According to PET-MAD-S 1.6 (machine-learned potential), InBSb2 (space group R3m) has a G_H of 28.34 GPa, a VRH Young's modulus of 72.16 GPa, an elastic modulus C11 of 78.53 GPa, an elastic modulus C12 of 24.89 GPa, an elastic modulus C13 of 39.56 GPa and an elastic modulus C33 of 136.5 GPa.
According to PBE, calcium metavanadate (space group C2/m) (under an applied pressure of 6 GPa) has a computed min. direct gap of 2.562 eV.
At the HSE06@PBE level, cesium telluride (space group P63/mmc) shows a computed min. direct gap of 2.395 eV. In the lab, Cs2Te (Pnma) shows a band gap of 3.2 eV (p-type).
According to PBE+D3(BJ), ordered Si2.5Ge0.5N4 (space group Cc) (shear strain of +6.75% between the [001] and [010] directions) has an electron band mass of 0.58 mₑ.
At the PET-OMAD-S (machine-learned potential) level, CuAu-ordered Al0.5Ga0.5As (space group P-4m2) (remark: without LO-TO splitting) shows a highest optical phonon frequency at Γ of 357 cm⁻¹.
At the PET-OMat-S (machine-learned potential) level, cubic SrTiO3 (space group Pm-3m) shows a volume of 12 Å³/atom. Measurements on it find a volume of 11.91 Å³/atom (diffraction).
At the GFN1-xTB (tight binding) level, Ti4MoN5 (space group C2/m) ((001) plane strained biaxially by -1%) shows an E_strain of 1.983 meV/atom and an average in-plane stress (tensile positive) of -3.359 GPa.
According to PBE, Mg2PBr (space group P3m1) has an electron band mass of 0.21 mₑ.
According to PBEsol, SrAuSi3 (space group I4mm) has a computed E_gap of 0.0 eV. In the lab, it shows a band gap of 0 eV (BaNiSn3 type, a metal, no gap).
According to PBE, KAu3S2 (space group C2/m) has a directionally averaged hole effective mass (harmonic mean) of 1.990 mₑ.
According to PBEsol, SnS2 (space group I4/m) (+0.75% uniaxial strain along [001]) has an average lateral strain of -0.323 %.
At the HSE06@PBE level, a freestanding sheet of CdPb3O4 (+0.8% in-plane biaxial strain) shows a computed E_gap of 2.7 eV.
At the mBJ level, ScNiP (space group F-43m) shows a directionally averaged hole effective mass (harmonic mean) of 0.305 mₑ.
At the PBEsol level, antifluorite Mg2Sn (space group Fm-3m) shows a lowest zone-centre optic mode frequency (negative when imaginary) of 191.9 cm⁻¹.
According to PBEsol, magnesium silicon arsenide (space group Pna21) has a computed E_gap of 1.3 eV. Measurements on MgSiAs2 (I-42d) find a band gap of 1.83 eV.
At the PBEsol level, ordered Ti0.5Zr0.5O2 (space group P-4m2) (keeping the HfZrO4 lattice) shows an average distance from each atom to its closest neighbor of 2.006 Å and an average distance from the Ti site to its 4 nearest neighbors of 1.980 Å.
At the SevenNet-l3i5 (machine-learned potential) level, ordered MgGe0.5Si0.5O3 (space group Cc) shows a heat of formation of -2.5 eV per atom.
According to r2SCAN, LiLaZn4Ge4 (space group P4mm) has a computed E_gap of 0.0 eV.
At the PET-OMat-S (machine-learned potential) level, ordered Si1.5Ge0.5C (space group P3m1) shows a G_H of 53.19 GPa, a VRH Young's modulus of 140.9 GPa, an elastic modulus C11 of 210.2 GPa, an elastic modulus C12 of 75.94 GPa, an elastic modulus C13 of 101.1 GPa and an elastic modulus C33 of 231.9 GPa.
At the PBEsol level, La3NbO7 (space group Cmcm) shows a computed E_gap of 2.9 eV. Experiment gives La3NbO7 (phase not stated) a band gap of 3.9 eV (powder).
According to AM05, TaNiSi (space group F-43m) has an elastic modulus C44 of 82.42 GPa, a Voigt-Reuss-Hill Poisson ratio ν_VRH of 0.326, a longitudinal acoustic velocity (polycrystalline average) of 5.594 km s⁻¹, a transverse wave speed c_T in a polycrystalline solid of 2.843 km s⁻¹ and a Debye characteristic temperature from elastic data of 387.5 K.
According to PBE, MgSnZn2O4 (space group P-42m) (under an applied pressure of 4 GPa) has a cell length a of 4.808 Å, a c-axis lattice parameter of 4.684 Å, a volumetric mass density of 5.179 g/cc, an average distance from each atom to its closest neighbor of 2.032 Å, a distance from oxygen to the closest atom in its first coordination shell of 1.996 Å and a longest center-to-vertex distance in the O coordination polyhedron of 2.234 Å.
According to PW91, Sb2RuAlO6 (space group C2/m) has a volume of 12 Å³/atom.
According to r2SCAN, wurtzite copper(I) chloride ((0001) plane strained biaxially by -3%) has a computed min. direct gap of 1.175 eV. In experiments on unstrained CuCl (zincblende, F-43m), the band gap is 3.4 eV.
At the PBEsol level, HfCrN2 (space group P-6m2) shows a density of states within about 0.2 eV of the Fermi energy of 0.520 states/eV per atom, an average electron speed at the Fermi level of 2.693 10⁵ m/s, a degree of spin polarisation around E_F of 31.04 % and a largest local magnetic moment (spin contribution) of 1.637 Bohr magnetons.
According to PBE, Cu2TlInSe4 (space group I-4) has a computed E_gap of 0.0 eV.
According to PBE, BaMnPbBi (space group Imm2) has a N(E_F) of 0.681 states/eV per atom, a largest local magnetic moment (spin contribution) of 3.886 Bohr magnetons and a degree of spin polarisation around E_F of -0.90 %.
At the PET-MAD-S 1.6 (machine-learned potential) level, hexagonal-diamond Ge (space group P63/mmc) shows a bulk elastic modulus of 60 GPa. When Ge (4-coordinated, Fd-3m) is measured, the bulk modulus is 75 GPa.
At the MACE-MPA-0+D3(BJ) (machine-learned potential) level, copper(I) tetrabromoaluminate (space group C2/m) shows a heat of formation of -1.0 eV per atom.
According to PBE, a freestanding sheet of GeBiSbS4 (remark: doubtful) has an ionization energy of 5.9 eV.
According to rigid-ion Morse (force field), GeSi2O6 (space group C222) ((010) plane strained biaxially by +3%) has a volume of 15 Å³/atom.
According to r2SCAN, Ge6SeTe5 (space group Cm) ((001) plane strained biaxially by -1%) has a computed min. direct gap of 0.806 eV.